Simulation summary

[HSE06@PBE] trigonal ordered Mg0.5Zn0.5O (P3m1, No. 156), +1.6% uniaxial strain along [0001]: calculated minimum direct energy gap = 3.417 eV [lab value: Mg0.5Zn0.5O (alloy, P63mc): band gap 4.5 eV (film)]